Computed values

Compound	Space group	Case	Functional	Remark	Result	measured
monoclinic MoO2	P21/c	-	PBE+U	-	magnetic moment 0.7 μB/atom	-
GdAs (gadolinium arsenide)	Fm-3m, cubic	-	optB88-vdW	-	formation energy -1.6 eV/atom	formation enthalpy -74.4 kcal/mol (NaCl structure)
Yb2CdS4	Fd-3m	-	revTPSS	-	formation energy -1.4 eV/atom	-
NaSc(SeO3)2	Pnma	-	PBE0	-	formation energy -1.8 eV/atom	-
1T-titanium diselenide	-	-	vdW-DF2	-	lattice constant a 3.682 Å; lattice constant c 6.366 Å	a = 3.534 Å
corundum-type vanadium sesquioxide	-	-	revPBE	-	lattice constant a 4.939 Å; lattice constant c 14.341 Å	a = 4.952, c = 14.003 Å (corundum, single crystal, metallic phase)
α-molybdenum trioxide	Pnma, orthorhombic	-	vdW-DF-cx	-	lattice constant a 14.394 Å; lattice constant b 3.695 Å; lattice constant c 3.894 Å	a = 13.855, b = 3.696, c = 3.963 Å (diffraction, on the paper's own axes)
FeB-type manganese monoboride	-	-	r2SCAN+D3	-	magnetic moment 1.0 μB/atom	saturation moment per atom 0.915 μB (FeB type)
alpha-AgGaO2	R-3m	-	BEEF-vdW	-	isotropic shear modulus 43.4 GPa; isotropic Young's modulus 117 GPa; isotropic Poisson's ratio 0.346; elastic constant C11 209 GPa; elastic constant C12 76.4 GPa; elastic constant C13 57.9 GPa	-
C40 chromium disilicide	P6222, hexagonal	-	rVV10	-	lattice constant a 4.419 Å; lattice constant c 6.373 Å	a = 4.42 Å (γ hP9)
1T-ZrSe2	P-3m1	-	HSEsol	-	volume 25 Å³/atom	-
rock-salt RbBr	Fm-3m	-	PBE+D3	-	calculated band gap 4.3 eV	band gap 7.4 eV (rocksalt)
layered perovskite strontium orthotitanate	-	-	PBE+D3	the highest polar mode's	TO phonon at Γ 541 cm⁻¹	-
rock-salt silver chloride	-	-	r2SCAN meta-GGA	-	electronic permittivity 4.52	electronic permittivity 4 (NaCl type, infrared reflectivity oscillator fit)
Na3VB6O13	P212121, orthorhombic	-	revTPSS	-	formation energy -2.4 eV/atom	-
tetragonal ADA (ammonium dihydrogen arsenate)	-	-	rVV10	-	volume 9 Å³/atom	volume 9.53 Å³/atom (diffraction)
NiSO4	Cmcm	-	B3LYP	-	volume 11 Å³/atom	volume 10.68 Å³/atom (diffraction)
Na2CdGe2S6	Cc	-	OFR2	-	volume 24 Å³/atom	volume 23.99 Å³/atom (296 K, diffraction)
HoMnO3	P63cm	-	r2SCAN+D3	-	elastic constant C33 352 GPa; elastic constant C44 104 GPa; elastic constant C66 59.1 GPa	-
YCrO4	I41/amd	-	vdW-DF3-opt2	-	spin moment of Cr 0.74 μB	-
orthorhombic strontium bismuth niobate	-	on the r2SCAN structure	HSE06 with spin-orbit coupling	-	calculated least direct gap 3.67 eV	band gap 3.43 eV (orthorhombic)
Heusler Co2TiAl	Fm-3m, cubic	-	AM05	-	spin moment of Co 0.51 μB	ordered moment 0.35 μB (for Co)
BaLa2In2Se7	Pbam, orthorhombic	-	r2SCAN+D3	-	volume 28 Å³/atom	-
FeGe(OH)6	P1, triclinic	-	B3LYP	in the model cell's axes, which needn't be the real crystal's	elastic constant C11 138 GPa; elastic constant C12 35.4 GPa; elastic constant C13 38.8 GPa; elastic constant C33 152 GPa; elastic constant C44 38.1 GPa; elastic constant C66 39.2 GPa	-
AsI3 (arsenic triiodide)	R-3, rhombohedral	-	HSEsol	-	calculated band gap 2.9 eV	band gap 2.31 eV (90 K, indirect, optical absorption)
Fe3Si (triiron silicide)	Fm-3m, cubic	-	DFT (PBEsol)	-	isotropic shear modulus 111 GPa; isotropic Young's modulus 286 GPa; isotropic Poisson's ratio 0.282; elastic constant C11 303 GPa; elastic constant C12 176 GPa; elastic constant C13 176 GPa	shear modulus 88 GPa (experimental value quoted from Rausch and Kayser), Young's modulus 203.07 GPa, C11 234.09 GPa (DO3), C12 156 GPa (single crystal, 293 K, ultrasonic)
chalcopyrite-type zinc germanium phosphide	-	-	HSEsol	the highest polar mode's	TO phonon at Γ 411 cm⁻¹	-
monoclinic chromium(III) chloride	-	-	r2SCAN0	-	lattice constant a 6.001 Å; lattice constant b 10.391 Å; lattice constant c 6.361 Å; cell angle β 107.68 degrees	a = 5.96, b = 10.319, c = 6.116 Å (monoclinic, powder, 293 K, neutron diffraction, on the paper's own axes)
ZnSe (zinc selenide)	-	-	optB88-vdW	-	bulk modulus 58 GPa	bulk modulus 62.4 GPa (zincblende)
wittichenite (BiCu3S3)	-	-	r2SCAN+rVV10, corrected for spin-orbit coupling	-	formation energy -0.3 eV/atom	formation enthalpy -209.9 kJ/mol (298 K, EMF)
Pb3Bi(PO4)3	Cc, monoclinic	-	MS2	-	formation energy -1.9 eV/atom	-
gurimite (barium orthovanadate)	-	-	r2SCAN+rVV10	-	volume 16 Å³/atom	volume 15.88 Å³/atom (diffraction)